Calculations on Pb$_{4}$Hg$_{3}$S$_{6}$Se in R3m, #160 with r2SCAN yield a theoretical E$_{g}$ of 0.6 eV.
With PBEsol, we obtain for TaCr$_{2}$Mo$_{8}$ in C2/m, #12 a theoretical E$_{g}$ of 0.0 eV.
With PBEsol, we obtain for Zr$_{2}$NbB$_{6}$ in R$\bar{3}$m, #166 a theoretical E$_{g}$ of 0.0 eV.
With BEEF-vdW, we obtain for NbOI$_{3}$ in C2, #5 a theoretical E$_{g}$ of 0.8 eV.
Calculations on NbTi2Si2C5 in P3m1 with PBEsol yield a theoretical E$_{g}$ of 0.0 eV.
In the lab, Ar (Fm-3m) shows a band gap of 14.16 eV (limit of the j=3/2 exciton series). With HSEsol, we obtain for hcp Ar a theoretical E$_{g}$ of 10.2 eV.
With HSE06, we obtain for CoPd$_{4}$Sn$_{5}$ in P4/mmm, #123 a theoretical E$_{g}$ of 0.0 eV.
Calculations on C$_{12}$H$_{18}$Cd$_{2}$Cl$_{4}$N$_{6}$Se$_{2}$ in P$\bar{1}$, #2 with MS2 yield a theoretical E$_{g}$ of 3.0 eV.
With PBEsol, we obtain for Ta2Co2Al in P4/mbm (-1.5% biaxial strain in the (001) plane) a theoretical E$_{g}$ of 0.0 eV.
Experimentally, AgFeO2 (3-layer polytype, R-3m) has an optical gap of 1.82 eV (powder, diffuse reflectance). With r2SCAN-L, we obtain for AgFeO2 in P63/mmc (spins parallel) a theoretical E$_{g}$ of 0.0 eV.
Calculations on Ti$_{5}$Co$_{4}$Al in P4/mmm, #123 (-1% biaxial strain in the (110) plane) with WC yield a theoretical E$_{g}$ of 0.0 eV.
Calculations on Rb$_{2}$GeBr$_{3}$Cl$_{2}$I in Cm, #8 (Cm order with 60% unlike pairs) with r2SCAN yield a theoretical E$_{g}$ of 1.0 eV.